## rhombohedral ordered AlSe₀.₅S₀.₅ (space group R3m, no. 160)
PBE+D3(BJ) results
unit-cell edge length a: 3.637 Å
unit-cell parameter c: 47.96 Å
calculated density: 2.993 g/cm^3
⟨dNN⟩: 2.382 Å
minimum first-shell distance around Se: 2.427 Å
longest Se bond length in the first coordination shell: 2.427 Å

## BaPbHfZrO6 (space group Pmmm), +2% uniaxial strain along [010], other dimensions held
DFT (PBEsol) results
remark: doubtful
electron effective mass m*: 0.68 m₀

## cubic K₂WCl₆ (space group Fm3̄m, no. 225), biaxially strained by +1% in the (001) plane
SevenNet-0 (machine-learned potential) results
volume per atom: 28.6 Å^3/atom

## hexagonal Sn₆SiO₈ (space group P6₃mc, no. 186), -1% uniaxial strain parallel to [0001]
HSE06@PBE results
calculated band gap: 2.58 eV

## monoclinic NiGa₂S₂Se₂ (space group C2, no. 5)
DFT (PBEsol) results
density of states N(E) averaged over approximately EF ± 0.2 eV: 0.526 states/eV per atom
near-EF spin polarization: -56.84 %
largest local magnetic moment (spin contribution): 1.029 Bohr magnetons

## tetragonal FePdCo₂ (space group I4/mmm, no. 139), biaxially strained by -2.4% in the (001) plane
r2SCAN meta-GGA results
calculated band gap: 0.00 eV

## PbTi2SnO6 (space group P4/mmm)
DFT-LDA results
remark: doubtful
hole effective mass mh* harmonically averaged over directions: 0.402 m₀

## monoclinic SnSSe (space group P2/m, no. 10), +2% uniaxial strain parallel to [001]
GLLB-SC results
calculated band gap: 1.27 eV
experiment: SnSSe (alloy, P-3m1): band gap = 1.59 eV (nanostructure, diffuse reflectance)

## TaNb3Se6 (space group Pm), +2% biaxial strain in the (001) plane
DFT (PBE) results
density of states N(E) averaged over approximately EF ± 0.2 eV: 0.506 states/eV per atom
strain energy: 5.987 meV atom⁻¹
average of the two in-plane principal stresses (tension taken as positive): 2.107 GPa

## rhombohedral Zn₅Ge (space group R32, no. 155)
DFT (PBEsol) results
density of states N(E) averaged over approximately EF ± 0.2 eV: 0.225 states/eV per atom

## BePO3, sheet
DFT (PBEsol) results
electron affinity: 3.54 eV

## Pb2GeSe3 (space group P-3m1)
PET-OMAD-S (machine-learned potential) results
remark: without LO-TO splitting
maximum zone-center phonon frequency (no LO-TO splitting): 155 cm-1

## cubic MoCoSi (space group F4̄3m, no. 216), biaxially strained by -2% in the (001) plane
PET-OMat-S (machine-learned potential) results
strain energy: 10.01 meV atom⁻¹
average of the two in-plane principal stresses (tension taken as positive): -5.762 GPa

## monoclinic ordered W₀.₂₅Mo₀.₇₅Se₀.₇₅Te₁.₂₅ (space group Pm, no. 6)
DFT-LDA results
density of states N(E) averaged over approximately EF ± 0.4 eV: 0.323 states/eV per atom

## cubic SiGa (space group Fm3̄m, no. 225)
LDA+SOC results
remark: doubtful: it includes the strain energy of another functional's geometry
total energy with respect to the I4̄m2 structure: 44.97 meV atom⁻¹

## monoclinic RuCoNi (space group C2/m, no. 12), uniaxially strained by +3% along [010], zero transverse strain
DFT (PBEsol) results
magnetic moment per atom: 0.58 μB/atom